DFT results

At the r2SCAN+D3(BJ) level, SrS (strontium sulfide) (Fm-3m) (with the lattice vectors of SrSe) shows a shear modulus (Hill average) of 28.30 GPa, a Young's modulus (Hill average) of 65.85 GPa, an elastic constant C11 of 72.40 GPa, an elastic constant C12 of 12.72 GPa and an elastic constant C44 of 27.31 GPa. According to DFT (LDA), ScYN₂ (scandium yttrium nitride) (P4/mmm) (with the lattice vectors of ScInN₂) has a shear modulus (Hill average) of 171.4 GPa, a Young's modulus (Hill average) of 421.5 GPa, an elastic constant C11 of 491.1 GPa, an elastic constant C12 of 193.3 GPa, an elastic constant C13 of 115.9 GPa and an elastic constant C33 of 509.5 GPa. At the DFT (PBE) level, KSrCl₃ (potassium strontium chloride) (P4/mbm) shows a shear modulus (Hill average) of 8.84 GPa, a Young's modulus (Hill average) of 23.21 GPa, an elastic constant C11 of 26.76 GPa, an elastic constant C12 of 20.03 GPa and an elastic constant C13 of 9.52 GPa. According to PET-MAD-S 1.6 (machine-learned potential), YLuP₄C₄ (P4/m) has a shear modulus (Hill average) of 33.40 GPa, a Young's modulus (Hill average) of 86.30 GPa, an elastic constant C11 of 102.1 GPa, an elastic constant C12 of 63.79 GPa, an elastic constant C13 of 36.96 GPa and an elastic constant C33 of 142.5 GPa. Measurements on Ag (Fm-3m) find a Young's modulus of 83 GPa (polycrystal, annealed, commercial purity), a longitudinal speed of sound of 3.65 km/s (polycrystal, 295 K) and a transverse speed of sound of 1.6 km/s (isotropic). Measurements on Ag (fcc, Fm-3m) find a shear modulus of 29 GPa and a Poisson's ratio of 0.38. According to PET-OMat-S (machine-learned potential), 2H-silver has a shear modulus (Hill average) of 24.65 GPa, a Young's modulus (Hill average) of 67.56 GPa, an energy relative to the fcc structure of -0.38 meV/atom, a Poisson's ratio (Hill average) of 0.371, a longitudinal speed of sound in a polycrystal of 3.456 km/s and a transverse speed of sound in a polycrystal of 1.567 km/s. According to PET-OMAD-S (machine-learned potential), Cd₃Mg₃SSe₅ (P3m1) has a shear modulus (Hill average) of 13.44 GPa, a Young's modulus (Hill average) of 36.98 GPa, an elastic constant C11 of 68.77 GPa, an elastic constant C12 of 43.95 GPa, an elastic constant C13 of 36.69 GPa and an elastic constant C33 of 75.50 GPa. According to PET-OMat-S (machine-learned potential), WMn intermetallic (Pm-3m) (remark: not the ground state) has a shear modulus (Hill average) of 44.85 GPa, a Young's modulus (Hill average) of 126.6 GPa, an energy relative to the Cmmm structure of -17.35 meV/atom and a Poisson's ratio (Hill average) of 0.411. At the PET-OMat-S (machine-learned potential) level, RuCuAl intermetallic (F-43m) shows a shear modulus (Hill average) of 10.28 GPa, a Young's modulus (Hill average) of 30.16 GPa, an elastic constant C11 of 157.6 GPa, an elastic constant C12 of 144.8 GPa, an elastic constant C44 of 14.15 GPa and a Poisson's ratio (Hill average) of 0.466. At the SevenNet-0 (machine-learned potential) level, Hf₂ZrTiN₄ (hafnium zirconium titanium nitride) (R3m) shows a shear modulus (Hill average) of 102.1 GPa, a Young's modulus (Hill average) of 272.1 GPa, an elastic constant C11 of 409.8 GPa, an elastic constant C12 of 203.2 GPa, an elastic constant C13 of 220.2 GPa and an elastic constant C33 of 344.5 GPa. At the PET-MAD-S 1.6 (machine-learned potential) level, Ta5NbC3 (Cm) shows a shear modulus (Hill average) of 111.1 GPa, a Young's modulus (Hill average) of 289.6 GPa, a Poisson's ratio (Hill average) of 0.303, a longitudinal speed of sound in a polycrystal of 5.351 km/s, a transverse speed of sound in a polycrystal of 2.842 km/s and an elastic Debye temperature of 393.6 K. At the EAM (force field) level, W₅Mo₂ intermetallic (Fmmm) shows a shear modulus (Hill average) of 148.1 GPa and a Young's modulus (Hill average) of 381.5 GPa. Experimentally, CdSe (P63mc) has a shear modulus of 15 GPa (polycrystal, 298 K) and a Young's modulus of 42 GPa. At the PBE+D3(BJ) level, CdSe (cadmium selenide) (P3₂21) shows a shear modulus (Hill average) of 17.48 GPa, a Young's modulus (Hill average) of 41.54 GPa, an elastic constant C11 of 40.24 GPa, an elastic constant C12 of 3.04 GPa and an elastic constant C13 of 14.31 GPa.